compound  space group  system  experiment  theory  remark  result
CaYCu2Ga4  Amm2  -  -  GGA-PBEsol  -  lowest q = 0 optical phonon frequency ν_opt (minus sign if imaginary) 90.67 1/cm; electron-phonon coupling constant λ 0.252; average distance an electron travels between collisions at 300 K 10.56 nm
La2TaNb3Au4  C222, no. 21  -  -  BLYP  -  mean density of states in a window of roughly ±0.2 eV centred on E_F 1.305 states/eV per atom
Cs3Rb3H3BrCl2  Cm, no. 8  -  -  r²SCAN  -  maximum phonon frequency at Γ (simulation cell) 562.7 1/cm; mixing enthalpy with respect to R3m CsRbHCl and R3m CsRbHBr 1.339 meV per atom
In7P6Sb  R3m, no. 160  -  -  SOGGA11  doubtful: it includes the strain energy of another functional's geometry  formation energy per atom -0.14 eV/atom
Au2P2SeS3  Cm, no. 8  -  -  r²SCAN+D3(BJ)  -  D_calc 5.844 g/cm³; avg. NN distance r_NN 2.148 angstrom; a 10.65 angstrom; lattice parameter b 6.492 angstrom; cell parameter along the c axis 6.100 angstrom; lattice angle β of the conventional cell 121.7 degrees
AlBN2  Pmn2_1, no. 31  -  -  HSE  -  calculated minimum direct band gap 6.018 eV
β-cristobalite SiO2  I-42d  -  SiO2 (amorphous, vitreous silica): thermal conductivity 1.38 W/(m K) (298 K); SiO2 (hexagonal): thermal conductivity 6.8 W/(m K) (in the basal plane, 298 K); SiO2 (α): thermal conductivity 12 W/(m K) (along c, 300 K)  r²SCAN  doubtful: two programs disagree under PBEsol  lattice thermal conductivity (κ_xx + κ_yy + κ_zz)/3 at 300 K 11.33 W m-1 K-1; lattice thermal conductivity perpendicular to the c axis at 300 K 11.60 W m-1 K-1; κ_L along the c axis at 300 K 10.79 W m-1 K-1; lattice thermal conductivity (κ_xx + κ_yy + κ_zz)/3 at 300 K with one isotope per element 11.35 W m-1 K-1
MgS  P63mc  -  MgS (Fm-3m): refractive index 2.271 (at 589 nm, 298 K)  HSE06+BSE  -  refractive index at λ = 589 nm from the Bethe–Salpeter equation 2.211
GaTaO4  Cmmm  -  -  PET-MAD-S 1.6 (machine-learned potential)  -  K_0 214 GPa
YZn2AlGa  F222  -  -  HSE12  -  calculated energy band gap 0.00 eV
In2GaP3  I-4m2  at 2 GPa  -  evGW@r²SCAN  -  calculated energy band gap 1.95 eV
BaAu2SiO3Se  P1, no. 1  -  -  HSEsol  -  calculated energy band gap 1.77 eV
NaSnN  P6_3mc, no. 186  -  volume 17.44 Å³/atom (220 K, diffraction)  PBEsol+D3  -  V/N 16.8 Å^3/atom
cinnabar cadmium telluride  P3_121, no. 152  -  -  r²SCAN  -  lowest q = 0 optical phonon frequency ν_opt (minus sign if imaginary) 17.15 1/cm
MgYZn2In  I-4m2, no. 119  -  -  r²SCAN  -  calculated energy band gap 0.00 eV
Li2AgAsS4  I-42m, no. 121  -  -  MS2  -  calculated energy band gap 1.80 eV
W6IrNi  Pm-3, no. 200  -  -  OFR2  -  V/N 15.0 Å^3/atom
AlLaZnIn2  I4mm, no. 107  -  -  r²SCAN  -  phonon-induced electrical resistivity parallel to the basal plane at 300 K 16.20 uOhm cm; c-axis ρ_e-ph at 300 K 43.00 uOhm cm; electron-phonon coupling constant λ 0.209; average distance an electron travels between collisions at 300 K 15.62 nm
Pt3CuAl2  P3m1, no. 156  -  -  HSE  -  mean density of states in a window of roughly ±0.2 eV centred on E_F 0.346 states/eV per atom
Cu2GaBTeSe3  P1, no. 1  -  -  PET-MAD-S 1.6 (machine-learned potential)  -  aggregate shear-wave velocity V_S 2.444 km s⁻¹; Debye temperature from elastic wave velocities 296.1 K
Ta4Zr2C3  P31m, no. 157  -  -  LDA  doubtful: it includes the strain energy of another functional's geometry  formation energy per atom -0.61 eV/atom
CaZn2Ga3  P6/mmm, no. 191  -  -  PET-MAD-S 1.6 (machine-learned potential)  -  formation energy per atom -0.21 eV/atom
CsRb3Br3I  Amm2, no. 38  -  -  r²SCAN+D3(BJ)-ATM  doubtful: it includes the strain energy of another functional's geometry  mixing enthalpy with respect to Cmmm Rb4Br3I and Cmmm Cs4Br3I 6.784 meV per atom
Cd3Zn2Se4Te  Cm, no. 8  at p = 6 GPa  -  r²SCAN  -  lowest q = 0 optical phonon frequency ν_opt (minus sign if imaginary) 25.72 1/cm